DFT results

Formula, Space group, System, Functional, Remark, Result, experimental value
PbGeCSi, No. 156, -, LDA, -, calculated VBM–CBM gap 0.00 eV, -
PrFeS3, No. 221, -, PET-OMat-S (machine-learned potential), -, K_0 85 GPa, -
Nowotny–Juza LiZnN, -, -, r²SCAN, -, calculated VBM–CBM gap 1.21 eV, band gap 1.98 eV (photoacoustic spectroscopy)
Ca2BiNbO6, No. 87, keeping the Sr2BiNbO6 lattice, PBEsol, -, electron band mass 0.62 m_e, -
SnAl2HfO6, No. 123, -, r2SCAN+rVV10, -, "C33 365.9 GPa; C44 145.2 GPa; ν (Hill average) 0.245; longitudinal wave velocity of the polycrystalline aggregate 7.315 km s⁻¹; speed of sound (shear waves, polycrystal) 4.253 km s⁻¹; Debye characteristic temperature from elastic data 653.2 K", -
HgZnS2, No. 160, at a pressure of 4 GPa, PBE, -, cell parameter a 3.937 angstrom; lattice parameter c 19.70 angstrom; theoretical density 6.219 g cm⁻³; mean nearest-neighbour distance 2.369 angstrom; minimum first-shell distance around Zn 2.300 angstrom; first-shell Zn bond distance (max.) 2.372 angstrom, -
Cd2OS, No. 156, ε_biax = +1.2% in the (0001) plane, rev-vdW-DF2, -, strain energy per atom 1.753 meV atom⁻¹; mean biaxial stress (tension positive) 1.092 GPa, -
SnIn2Se4, No. 119, keeping the SnAs2Se4 lattice, r²SCAN, doubtful, density of states N(E) averaged over approximately E_F ± 0.2 eV 0.225 states/eV per atom, -
K2NaCl3, No. 164, -, PBE, -, calculated VBM–CBM gap 4.99 eV, -
GeTi3O8, No. 5, -, PET-OMat-S (machine-learned potential), -, cell volume per atom 24.0 Å³ per atom, -
Ba2ZrSnO6, No. 123, uniaxially strained by -1% along [110], PBEsol, -, cell parameter a 5.832 angstrom; lattice parameter c 4.179 angstrom; theoretical density 6.783 g cm⁻³; mean nearest-neighbour distance 2.232 angstrom; minimum first-shell distance around Zr 2.059 angstrom; first-shell Zr bond distance (max.) 2.090 angstrom, -
Sn3ZnO4, -, sheet, r2SCAN+rVV10, -, calculated E_g^dir 2.968 eV, -
Ti2Ta2NbVC6, No. 38, -, CHGNet 0.3.0 (machine-learned potential), -, cell volume per atom 10.7 Å³ per atom, -
ZrWC2, No. 25, -, r²SCAN, -, theoretical density 10.44 g cm⁻³; mean nearest-neighbour distance 2.223 angstrom; cell parameter a 2.870 angstrom; unit cell dimension b 3.072 angstrom; lattice parameter c 5.394 angstrom; average Zr-site bond length (6 nearest neighbors) 2.373 angstrom, -
face-centered cubic Ni, -, spin-paired calculation, PBEsol, -, relative energy E_rel (FM-initialized state taken as zero) 50.72 meV per Ni atom, -
Mn2SSe, C222, +3.38% shear strain between [001] and [100], PBE, -, mean nearest-neighbour distance 2.409 angstrom; minimum first-shell distance around Mn 2.377 angstrom; first-shell Mn bond distance (max.) 2.511 angstrom, -
TiTaNbN3, No. 156, at a pressure of 5 GPa, PBEsol, -, density of states N(E) averaged over approximately E_F ± 0.2 eV 0.405 states/eV per atom, -
Sn2SSe, R-3m, on the lattice of Pb2SSe, PBEsol, -, modulus of rigidity (Hill average) 27.91 GPa; polycrystalline Young's modulus (Hill) 68.26 GPa; C11 75.86 GPa; C12 20.08 GPa; C13 27.57 GPa; C33 67.38 GPa, -
Sc2Ba2CuO6, No. 139, -, vdW-DF-C09, -, density of states N(E) averaged over approximately E_F ± 0.4 eV 0.112 states/eV per atom, -
TiBi2AlO6, No. 146, +1.5% shear deformation between [11-20] and [0001], PET-OMat-S (machine-learned potential), -, strain energy per atom 0.390 meV atom⁻¹; shear stress τ 0.676 GPa, -
Mo4S3Se2Te3, No. 6, -, HSE06@PBE, -, calculated E_g^dir 1.351 eV, -
Sc2Se2Te, -, "two-dimensional (2D) nanosheet, biaxially strained in plane by +3.6%", HSEsol, -, calculated VBM–CBM gap 2.08 eV, -
SrMnSbF, No. 129, "uniaxial ε_[001] = +3%, ε_⊥ = 0", PBEsol, -, "largest local spin magnetic moment μ_spin 3.557 μ_B; strain energy per atom 3.215 meV atom⁻¹; uniaxial stress (+ tensile, − compressive) 1.823 GPa", -
AlInN2, R-3m, +2.25% uniaxial strain along [0001], LDA, -, "strain energy per atom 7.099 meV atom⁻¹; uniaxial stress (+ tensile, − compressive) 10.16 GPa", -